Simulation summary

r²SCAN run on URhPdGaGe (P4/nmm) finished: enthalpy of formation = -0.7 eV/atom
GGA-PBE run on Lu2(CN2)3 (R32) finished: density = 4.56 g/cm3, cohesive energy Ec = 6.51 eV/atom
r²SCAN run on Ag5BeF4 (P4/n) finished: enthalpy of formation = -1.5 eV/atom
r2SCAN+rVV10 run on AuSc2F8 (C2/m) finished: G = 23.3 GPa, Young's modulus (Y) = 59.3 GPa
r2SCAN+U run on BeMnCl4 (Pc) finished: density = 2.30 g/cm3
HSE06 run on TiNBr (Pca21) finished: calculated band gap = 2.8 eV
r²SCAN run on K2ZnCl2F2 (I4/mmm) finished: density = 3.05 g/cm3, signed distance to the hull of all other phases (positive above) = 16 meV atom⁻¹
r2SCAN+rVV10 run on NiPCl8 (F-43m) finished: total magnetic moment per atom = 0.0 μB/atom
r²SCAN run on Sr7Ti2O11 (C2/m) finished: enthalpy of formation = -3.2 eV/atom
r²SCAN run on Eu2Au2Cd (Immm) finished: bulk modulus = 56 GPa
r²SCAN run on KBiS2 (Fd-3m) finished: density = 4.80 g/cm3, signed distance to the hull of all other phases (positive above) = 20 meV atom⁻¹, cohesive energy Ec = 3.17 eV/atom
GGA-PBE run on Tb2SF4 (R-3m) (remark: 4f moments left out) finished: total magnetic moment per atom = 0.0 μB/atom
the Wannier-Mott model (on r2SCAN's masses and permittivity) run on rock-salt BaO (Fm-3m) finished: Wannier-Mott exciton binding energy = 0.304 eV, Wannier exciton Bohr radius aX = 6.1 Å
r²SCAN run on Bi2O2Se (I4/mmm) finished: ε∞ (r2SCAN) = 10.95 [measured: electronic permittivity = 13.3 (single crystal, in the basal plane, infrared reflectivity fit)]
GGA-PBE run on CsCl-type ZrPt finished: density = 12.59 g/cm3, cohesive energy Ec = 6.79 eV/atom, total DOS at the Fermi energy = 1.04 per eV per atom
r²SCAN run on LaYGe3 (C2221) finished: density = 6.06 g/cm3, signed distance to the hull of all other phases (positive above) = 31 meV atom⁻¹, cohesive energy Ec = 4.77 eV/atom, total DOS at the Fermi energy = 0.25 per eV per atom